Simulation summary

1. ScVO4 (P2/c), -1.6% uniaxial strain along [010]: r²SCANh theoretical electronic band gap 3.1 eV [experiment: unstrained ScVO4 (I41/amd): optical gap = 3.49 eV (77 K, lowest band of the luminescence excitation spectrum)]
2. rock-salt CaSe (Fm-3m): rVV10 maximum phonon frequency at Γ (simulation cell) 194.8 cm-1
3. hexagonal Mn3Ge, +1.6% biaxial strain in the (0001) plane: LDA (VWN) density of states within about 0.2 eV of the Fermi energy 1.164 states/eV per atom, spin polarization around the Fermi energy -9.02 %, maximum local spin moment 2.927 Bohr magnetons [experiment: unstrained Mn3Ge (hexagonal, breathing kagome, P63/mmc): ordered moment = 2.2 μB (for Mn, 10 K, polarized neutron diffraction)]
4. TaRhCoZn (I-4m2), at 5 GPa: DFT-HSE06 (remark: without LO-TO splitting) maximum zone-center phonon frequency (no LO-TO splitting) 244 cm-1
5. Au3Ag2Sn (R32, no. 155), on the lattice of Au3In2Sn: DFT-r2SCAN average nearest-neighbor distance 2.854 angstrom, average distance from the Ag site to its 6 nearest neighbors 2.835 angstrom
6. ScInW2N6 (Pm), -3% biaxial strain in the (100) plane: vdW-DF3-opt2 cell volume per atom 14 Å³/atom
7. Cs2CdGeCl6 (Fm-3m, no. 225): vdW-DF3-opt2 theoretical electronic band gap 1.7 eV
8. ordered In0.8Ga0.2As0.2Sb0.8 (R3m, no. 160), at 3 GPa: DFT-r2SCAN density of states within about 0.2 eV of the Fermi energy 0.028 states/eV per atom
9. Ta6GaSi (Pm-3): DFT (LDA) density of states within about 0.2 eV of the Fermi energy 1.207 states/eV per atom
10. Pt2CuAl (I4/mmm): GAM cell volume per atom 14 Å³/atom
11. ordered W0.75Mo0.25Ta2 (Immm, no. 71): PET-OMAD-S (machine-learned potential) frequency of the lowest Γ-point optical mode (negative values denote imaginary frequencies) 82.32 cm-1
12. AcHgO6I (P312, no. 149), -3% biaxial strain in the (0001) plane: DD-PBE0+SOC theoretical min. direct gap 4.159 eV